Q: What does PBEsol give for FePd (space group R-3m, #166)?
A: The mean atomic volume is 13 Å^3/atom.

Q: What does MACE-MPA-0 (machine-learned potential) give for ZnO (space group P63mc, #186)?
A: The mean atomic volume is 12 Å^3/atom.

Task: estimate the PBE result for LiFeP2O7 (space group P21) (no spin).
Answer: mean atomic volume 11 Å^3/atom
Experiment gives LiFeP2O7 (P21) a volume of 11.51 Å³/atom (diffraction).

Q: What does revTPSS give for Hf2CN (space group P4/mmm, #123) (-1.6% equibiaxial strain in (001))?
A: The mean atomic volume is 12 Å^3/atom.